Hf2Ta2TiSe10 (P3m1)
functional: rev-vdW-DF2
DOS near E_F (about ±0.4 eV): 0.358 states/eV per atom

AgNa5F6 (P2/m, #10)
functional: LDA
remark: doubtful
hole conductivity effective mass (directional harmonic mean): 8.676 m₀

Fe2WHf (P4/mmm, #123)
functional: SevenNet-l3i5 (machine-learned potential)
remark: without LO-TO splitting
highest Γ-point phonon frequency: 214 cm-1

Cu3SbP2Cl2 (Fmm2, #42)
functional: GGA-PBE
atomic volume: 20.8 Å³ per atom

orthorhombic CaGeO3 perovskite
functional: LDA
electron effective mass m*: 0.61 m₀

ordered WS1.25Se0.75 (Cm, #8), Cm chemical order, 50% hetero-pairs
functional: r²SCAN+D3(BJ)
atomic volume: 18.9 Å³ per atom

ordered Hf0.5Ti0.5IrSi2 (Pm, #6), uniaxial strain ε = -3% along [010]
functional: r²SCAN
longest Hf bond length in the first coordination shell: 2.993 Å
average transverse strain: 0.991 %

AlAg3Co2 (P2/m, #10)
functional: GGA-PBEsol
formation energy: 0.19 eV per atom

Sr2SBr2 (Ibam)
functional: GGA-PBE
atomic volume: 36.6 Å³ per atom

PbGeSi14 (P-42m, #111)
functional: GFN1-xTB (tight binding)
elastic modulus C44: 48.29 GPa

CrPdCsF6 (Imma, #74)
functional: PBE+U
atomic volume: 17.3 Å³ per atom

PtNa2O2 (Immm, #71), uniaxial strain ε = +1% along [001]
functional: GGA-PBE
calculated VBM–CBM gap: 1.38 eV

VSi (Cmmm, #65)
functional: LDA
crystallographic density D_x: 5.299 g/cm^3
average nearest-neighbor distance: 2.447 Å
unit-cell edge length a: 3.207 Å
b: 4.178 Å
c-axis lattice parameter: 3.696 Å
mean V-site bond distance (CN = 12): 2.623 Å

Mn2Cd3Te5 (R-3m, #166)
functional: GGA-PBEsol
remark: not the ground state
DOS near E_F (about ±0.2 eV): 0.415 states/eV per atom
spin polarisation near the Fermi level: 9.60 %
largest local spin magnetic moment μ_spin: 4.078 μ_B

In2Ba3O3Se3 (Imm2, #44)
functional: LAK
electron effective mass m*: 0.43 m₀

KYAl8 (C2/m)
functional: GGA-PBEsol
DOS near E_F (about ±0.2 eV): 0.292 states/eV per atom

LaCoAsO (P4/nmm), at 4 GPa
functional: HSE
largest local spin magnetic moment μ_spin: 0.818 μ_B

GeBiSbTe4 (R3m, #160), ε_biax = -0.8% in the (0001) plane
functional: rVV10
out-of-plane strain ε_⊥ for the (0001) orientation: 0.751 %

Mn2NCl (P3m1, #156), non-spin-polarized
functional: GGA-PBEsol
DOS near E_F (about ±0.2 eV): 0.962 states/eV per atom
average Fermi velocity: 1.089 10⁵ m/s
E − E_FM (FM-initialized reference): 309.2 meV per Mn atom

Fe7MnN2 (P4/mmm, #123)
functional: RPBE
DOS near E_F (about ±0.2 eV): 0.797 states/eV per atom
spin polarisation near the Fermi level: -58.96 %
largest local spin magnetic moment μ_spin: 3.616 μ_B

rock-salt ZrN (Fm-3m, #225)
functional: GGA-PBEsol
atomic volume: 11.8 Å³ per atom
expt.: volume = 11.99 Å³/atom (diffraction)

t-HfO2, ε_biax = -1.2% in the (100) plane
functional: GGA-PBEsol
atomic volume: 10.6 Å³ per atom
expt.: unstrained HfO2 (P21/c): volume = 11.53 Å³/atom (diffraction)

Al2GaN3 (I-4m2, #119)
functional: HSE06@PBE
calculated VBM–CBM gap: 4.53 eV
expt.: Al2GaN3 (alloy, P63mc): band gap = 4.87 eV (film, optical transmittance and reflectance)

IrW3Ti4Si8 (Pm, #6), under 8 GPa pressure
functional: LDA
DOS near E_F (about ±0.4 eV): 0.598 states/eV per atom

ordered Na0.5Li0.5MgF3 (Amm2, #38)
functional: optB88-vdW
atomic volume: 10.8 Å³ per atom

ZrO2 (Pbcn)
functional: GGA-PBE
electron effective mass m*: 1.43 m₀

SnZnO2 (P4mm, #99)
functional: PBE+D3(BJ)
lowest Γ-point phonon frequency excluding acoustic modes (imaginary reported as negative): 144.5 cm-1

breithauptite (NiSb) (P63/mmc, #194)
functional: GGA-PBEsol
crystallographic density D_x: 8.902 g/cm^3
average nearest-neighbor distance: 2.563 Å
unit-cell edge length a: 3.916 Å
c-axis lattice parameter: 5.070 Å
mean Sb-site bond distance (CN = 6): 2.592 Å
expt.: density = 8.42 g/cm³ (breithauptite, natural mineral, minor Co and As), a = 3.942, c = 5.155 Å (breithauptite, niccolite type, 298 K, X-ray diffraction)

PtCo3 (Pm-3m, #221)
functional: EAM (force field)
remark: without LO-TO splitting
highest Γ-point phonon frequency: 278 cm-1

Cd3Ni3S4 (Pm, #6)
functional: PET-OMat-S (machine-learned potential)
lowest Γ-point phonon frequency excluding acoustic modes (imaginary reported as negative): 30.88 cm-1

La2GeBr2 (R-3m, #166), with the lattice vectors of La2GeI2
functional: r²SCAN+D3(BJ)
electron effective mass m*: 0.53 m₀

Zr2HfBa3O9 (P4/mmm, #123)
functional: SevenNet-l3i5 (machine-learned potential)
formation energy: -3.28 eV per atom